Calculated properties

r2SCAN+rVV10 run on trigonal CsNaPbF6 (P312, No. 149) finished: average volume per atom = 20.8 Å^3/atom
DFT-r2SCAN run on monoclinic WCuSi2 (P21, No. 4) finished: average volume per atom = 13.5 Å^3/atom
DFT-r2SCAN run on tetragonal FeNi3 (I4/mmm, No. 139) finished: average volume per atom = 10.8 Å^3/atom [measured: FeNi3 (Pm-3m): volume = 11.14 Å³/atom (diffraction)]
r2SCAN+rVV10 run on rhombohedral YbSiBr6 (R-3, No. 148) finished: average volume per atom = 27.7 Å^3/atom